* Tc2Ti3C4 (R-3m): DFT (r2SCAN) calculated density 6.71 g cm⁻³, cohesion energy 6.93 eV atom⁻¹, DOS(E_F) 0.294 per eV per atom
* monoclinic RuP4: hybrid DFT (HSE06) calculated E_g 1.49 eV [experiment: band gap = 0.38 eV (r, CdP4 type, powder, 300 to 500 K, thermal gap, twice the resistivity activation energy, resistivity vs temperature)]
* MgNb2O6 (R3): DFT (r2SCAN) enthalpy of formation -2.92 eV atom⁻¹ [experiment: MgNb2O6 (Pbcn): formation enthalpy = -2576 kJ/mol (powder, DSC heat of reaction of MgO with Nb2O5)]
* Hf2ZrGeO8 (I-42m): hybrid DFT (HSE06) calculated E_g 6.01 eV
* Ga5AuMg3 (P-62m): DFT (r2SCAN) magnetization M 0.00 μ_B/atom
* half-Heusler PtMgSb: DFT (r2SCAN) calculated density 9.09 g cm⁻³, cohesion energy 4.10 eV atom⁻¹, DOS(E_F) 0.403 per eV per atom
* Rb4Te (R-3m): rev-vdW-DF2 mean atomic volume 67.8 Å3/atom
* AgCsO2 (Cmcm): hybrid DFT (HSE06) calculated E_g 2.77 eV
* CsCl-type CsF: hybrid DFT (HSE06) calculated E_g 7.99 eV [experiment: CsF (Fm-3m): band gap = 9.9 eV]
* WTaO5I (Cm): r2SCAN+rVV10 static dielectric constant κ 27.0
* Sr2H2ICl (P4mm): DFT (r2SCAN) calculated density 4.03 g cm⁻³, E_hull (compound itself excluded from the hull) 17 meV/atom, cohesion energy 3.38 eV atom⁻¹
* β-Ca3N2: DFT (r2SCAN) electron effective mass 0.31 mₑ
* Ra2IBrF2 (P21/m): hybrid DFT (HSE06) calculated E_g 5.35 eV
* Ag3Ba4 (I-43d): DFT-PBE magnetization M 0.00 μ_B/atom
* SrAsBr (P21/m): r2SCAN+rVV10 mean atomic volume 26.8 Å3/atom
* CoBe12 (I4/mmm): DFT-PBE mean atomic volume 8.1 Å3/atom
* HgCl2 (Pnma): DFT (r2SCAN) calculated Kane energy at the minimum direct band gap 0.03 eV
* AlB2P3O12 (P1): hybrid DFT (HSE06) calculated E_g (direct) 8.20 eV
* orthorhombic Cu3AsS4: DFT (r2SCAN) magnetization M 0.00 μ_B/atom
* HfZr2B4Cl2 (P-3m1), wavelength: 633, thickness: 10: DFT (r2SCAN) plasma energy (minimum over polarisation directions) 0.44 eV, optical reflectance for 633 nm light 38 %, −ε′/ε″ (633 nm) 0.00, CIE L* 69, redness (a*) -1, yellowness (b*) -3
* LiKSe (P4/nmm): DFT (r2SCAN) enthalpy of formation -1.41 eV atom⁻¹
* LaB2C6 (Cmmm): DFT (r2SCAN) mean atomic volume 12.2 Å3/atom
* Th2Se5 (Pbcn): DFT (r2SCAN) magnetization M 0.00 μ_B/atom
* BiCa2TlTe4 (Cmmm): hybrid DFT (HSE06) calculated E_g 1.03 eV
* orthorhombic CaGe2O5: DFT (r2SCAN) calculated density 5.08 g cm⁻³, E_hull (compound itself excluded from the hull) -12 meV/atom, cohesion energy 5.29 eV atom⁻¹ [experiment: CaGe2O5 (phase not stated): density = 4.86 g/cm³]
* ThCu6Sr5O12 (P4/mmm): r2SCAN+rVV10 enthalpy of formation -2.13 eV atom⁻¹
* tetragonal YC2 (I4/mmm): isotropic Eliashberg theory in PBEsol isotropic Eliashberg T_c 2.6 K [experiment: superconducting temperature = 3.88 K (CaC2 type, approximate, earlier report)]
* Ga2SnSiS6 (P1): DFT-PBEsol mean atomic volume 22.6 Å3/atom
* Cs2Sn2O3 (R3m): DD-r2SCANH with spin-orbit coupling calculated E_g 4.36 eV
* N2O4Br2 (P-1): BSE on r2SCAN X-ray linear dichroism (XLD) at the nitrogen K edge 20.091 Mb, Bethe-Salpeter exciton binding energy E_b of the first N 1s absorption peak 5.1 eV
* PdSnS (P213): hybrid DFT (HSE06) mean atomic volume 19.3 Å3/atom
* TiAlRbO4 (Pna21): DFT (r2SCAN) calculated density 3.12 g cm⁻³, E_hull (compound itself excluded from the hull) 0 meV/atom, cohesion energy 5.97 eV atom⁻¹